DFT results

1. HfAu₂ (I4/mmm): r2SCAN+rVV10 (remark: the magnetic order is undecided) largest site-resolved magnetic moment 0.09 μ_B, saturation magnetic polarisation Js 0.04 T, magnitude of the spin polarization at the Fermi level 26 %, FM stabilisation energy against the most favourable competing order 3.8 meV per magnetic atom
2. LaTh₂H₆ (I4/mmm): DFT-r2SCAN formation energy -0.64 eV/atom
3. BiSiSe₃ (R3̄): HSE06+D3 theoretical VBM–CBM gap 1.14 eV
4. MnFeNi2B3 (Pnma), (111) surface: DFT-r2SCAN vacuum work function 4.64 eV
5. bismuth niobate (BiNbO₄) (P2/c): DFT-HSE06 theoretical lowest direct bandgap 3.32 eV, theoretical energy gap including spin-orbit interaction 3.09 eV; vs experiment: BiNbO4 (P-1): band gap 3.36 eV (powder, diffuse reflectance); BiNbO4 (phase not stated): band gap 2.6 eV
6. Ru₂Al₄Si(211) (Pnma): DFT-r2SCAN surface energy per unit area 1.50 J m-2
7. YBiB₁₅C₁₁N₁₅H₂₆Te₃ (P1): r2SCAN with spin-orbit coupling Rashba character of the spin texture around the conduction band minimum in r²SCAN 100 %, proportion of conduction band edge spin polarization along one axis, r2SCAN meta-GGA 53 %, overall single-axis fraction of the CBM spin texture (r2SCAN) 53 %, valley splitting at the valence band maximum (r2SCAN) 0.000 meV
8. Sr₃Sn₂O₅S₂ (I4/mmm): r2SCAN+rVV10, averaged at 300 K average hole effective mass 1.21 m₀
9. Mg₂As₂Te₂S₃ (P3̄m1): r2SCAN+rVV10 incompressibility 44 GPa
10. PbTi₃O₇(100) (P2₁/m): DFT-r2SCAN VBM depth below vacuum 7.18 eV
11. Ba₅Nb₄O₁₅ (P3̄m1): r2SCAN with the gap of HSE06, with independent particles highest principal refractive index n_max (450 nm) 2.26
12. Zr2V3Al (P63/mmc), (10-13) surface: DFT-r2SCAN surface energy per unit area 1.98 J m-2
13. scandium monotelluride (ScTe) (Fm3̄m): DFT-r2SCAN crystal density 5.62 g cm⁻³, E_compound − E_competing phases 78 meV/atom, atomization energy per atom 4.41 eV/atom, density of states at the Fermi energy 0.75 per eV per atom; vs experiment: ScTe (hexagonal, P63/mmc): density 5.65 g/cm³ (298 K)
14. Li4MgZr15N20 (I4/m): DFT-r2SCAN theoretical VBM–CBM gap 0.00 eV
15. Ca₃Ti₂O₇ (Cmc2₁): HSEsol (remark: without LO-TO splitting) ω_max(Γ) 841 1/cm
16. Sr₃BiGaHf₄Ge₃O₂₀ (C2): DFT-r2SCAN crystal density 6.68 g cm⁻³, E_compound − E_competing phases 17 meV/atom, atomization energy per atom 6.13 eV/atom
17. Y₂InTe₄ (R3̄m): vdW-DF3-opt2 crystal density 5.75 g cm⁻³, E_compound − E_competing phases 88 meV/atom, density of states at the Fermi energy 0.60 per eV per atom
18. PdBi (Cmcm): r2SCAN+rVV10 mean atomic volume 21.1 Å³/atom; vs experiment: PdBi (P63/mmc): volume 22.04 Å³/atom (diffraction)
19. orthorhombic lithium titanyl phosphate: r2SCAN+rVV10 shear modulus of elasticity 69 GPa, Young's modulus of elasticity 173 GPa
20. TlAgZn₂As₂Se₆ (I222): DFT-r2SCAN formation energy -0.43 eV/atom
21. WSi2N4 (P-6m2): DFT-r2SCAN mean atomic volume 11.3 Å³/atom
22. Cd2ZnO3 (Imm2): r2SCAN+rVV10 total magnetic moment per atom 0.00 μB per atom
23. Sc₂VMoC₄ (P6̄m2): DFT-r2SCAN mean atomic volume 10.9 Å³/atom
24. Ti₂SnO₆ (P3̄1m): DFT-HSE06 formation energy -2.64 eV/atom
25. rock-salt lead selenide (Fm3̄m): Meep, on r2SCAN with the gap of HSE06 wire-grid extinction ratio (ER) at λ = 365 nm 39.5 dB, pass-axis transmittance of the wire grid at 365 nm 70 %
26. Na₃Au₅S₄ (Ccce): DFT-r2SCAN incompressibility 36 GPa
27. Cs₄SnO₄ (C2/c): DFT-r2SCAN crystal density 5.00 g cm⁻³, E_compound − E_competing phases -81 meV/atom, atomization energy per atom 3.55 eV/atom
28. NaGaSi₇P₂ (P2₁/m), temperature: 300: DFT-r2SCAN lattice contribution to the c-axis thermal conductivity at 300 K from Boltzmann transport theory at the r2SCAN level 2.39 W/mK
29. VMo₃O₁₁F (P1): r2SCAN+U theoretical VBM–CBM gap 1.97 eV
30. phosphorus trifluoride (PF₃) (Pnma): r2SCAN+rVV10 mean atomic volume 16.2 Å³/atom
31. cubic BaNbO₃: DFT-r2SCAN total magnetic moment per atom 0.00 μB per atom
32. AgTiS₂ (P6₃/mmc): DFT-PBEsol incompressibility 83 GPa